DFT results

Pt$_3$Si$_2$ (R$\bar{3}$m), on the lattice of Co3Si2 by r2SCAN meta-GGA → calculated band gap 0.00 eV
InKCl$_2$ (R$\bar{3}$m) by PBEsol+D3(BJ) (remark: doubtful: it relaxed to a cell whose proportions differ from the given one's by over 8%; without LO-TO splitting) → highest-frequency Γ mode without LO–TO splitting 231 cm^-1
CuBaSi$_2$ (R$\bar{3}$m) by r2SCAN meta-GGA → enthalpy of formation -0.29 eV atom⁻¹
1T-palladium diselenide (P$\bar{3}$m1), at 2 GPa by optPBE-vdW → near-Fermi-level density of states (DOS, window half-width ≈ 0.2 eV) 0.428 states/eV per atom, average band velocity magnitude at E$_F$ 5.475 10⁵ m/s
KLiNb2O6 (R3m) by MACE-MPA-0 (machine-learned potential) → enthalpy of formation -2.58 eV atom⁻¹
Mo$_2$CaO$_4$ (I4$_1$/amd) by r2SCAN meta-GGA (remark: without LO-TO splitting) → highest-frequency Γ mode without LO–TO splitting 598 cm^-1
SnLiCa (I4/mmm) by r2SCAN meta-GGA → enthalpy of formation -0.53 eV atom⁻¹
Sr$_2$Li$_2$PAs (P$\bar{6}$m2) by HSE06 hybrid DFT → CBM effective mass 0.42 m_e
Ir$_2$BaO$_6$ (P$\bar{3}$1m) by mBEEF → enthalpy of formation -1.42 eV atom⁻¹
Bi$_3$S$_3$O$_2$ (I4/mmm) by PET-OMat-S+D3(BJ) (machine-learned potential) → volume 20.4 Å³ per atom [measured: volume = 20.31 Å³/atom (diffraction)]
Hg$_2$ZnTe$_3$ (I$\bar{4}$m2) by SOGGA → enthalpy of formation -0.19 eV atom⁻¹
Zn2SeCl2 (P-3m1) by DFT-LDA → elastic tensor component C$_{13}$ 15.72 GPa, elastic tensor component C$_{33}$ 41.03 GPa, elastic tensor component C$_{44}$ 9.46 GPa, polycrystalline Poisson's ratio ν (Hill average) 0.285